Computed values

## SnSi₇ (P3m1), +2.4% isotropic strain within the (0001) plane
r2SCAN results
a: 4.020 Å
c-axis length: 12.96 Å
ρ: 2.888 g/cc
mean nearest-neighbour (NN) spacing: 2.402 Å
smallest first-neighbour distance of tin: 2.527 Å
first-shell Sn bond distance (max.): 2.607 Å

## ScO₂ (scandium dioxide) (C2/m), +1.5% uniaxial deformation along [100]
HSE06 results
calculated minimum direct band gap: 5.417 eV
strain-induced change in total energy: 1.864 meV atom⁻¹
σ_uniaxial (tensile > 0): 3.827 GPa

## Mo6IrAl (Pm-3)
PET-MAD-S 1.6 (machine-learned potential) results
remark: without LO-TO splitting
highest Γ-point phonon frequency: 320 cm^-1

## BaGa₂O₄ (barium gallate) (Ama2)
PBEsol results
cell volume per atom: 15.6 Å³ per atom

## spinel cadmium indium oxide, +1% isotropic strain within the (110) plane
PET-OMat-S (machine-learned potential) results
cell volume per atom: 14.7 Å³ per atom
measured: unstrained CdIn2O4 (Fd-3m): volume = 13.75 Å³/atom (diffraction)

## In₄Ga₃AlP₈ (P4̄m2)
PBEsol results
lowest zone-center optical phonon frequency (negative if imaginary): 43.34 cm^-1

## Al6AsSb5 (Pmm2)
r2SCAN50 results
calculated bandgap energy: 3.54 eV

## Al₂AsSb (Pmn2₁)
r2SCAN results
ρ: 4.003 g/cc
mean nearest-neighbour (NN) spacing: 2.510 Å
a: 4.192 Å
unit cell dimension b: 8.403 Å
c-axis length: 5.904 Å
mean Al-site bond distance (CN = 4): 2.569 Å

## CaCdGe (P4/nmm)
HSE06 results
lowest zone-center optical phonon frequency (negative if imaginary): 79.72 cm^-1

## stannite-type Cu₂CoSiS₄
r2SCAN results
remark: not the ground state
maximum spin magnetic moment on a single atom: 2.351 μ_B

## Li₆YLuP₄ (C2/m), using the Li₆YLuAs₄ cell parameters
HSE06 results
calculated bandgap energy: 0.98 eV

## Cs2Li4PSb (Pmm2)
PBEsol results
bulk modulus: 19 GPa

## Hf₃ZrC₂S₂ (P3m1)
r2SCAN results
cell volume per atom: 15.0 Å³ per atom

## BaAl2Cd2 (I4/mmm)
PBEsol results
E_f: -0.22 eV atom⁻¹

## SrYAl₄ (F4̄3m)
PBEsol results
lowest zone-center optical phonon frequency (negative if imaginary): 140.0 cm^-1

## HP-bismuth sesquioxide (P31c), +1.6% (0001) biaxial strain, out-of-plane dimension fixed
HSE06 results
calculated minimum direct band gap: 2.759 eV
strain-induced change in total energy: 2.098 meV atom⁻¹
avg. in-plane stress (+ = tension): 1.280 GPa
measured: unstrained Bi2O3 (β, tetragonal, P-421c): band gap = 2.58 eV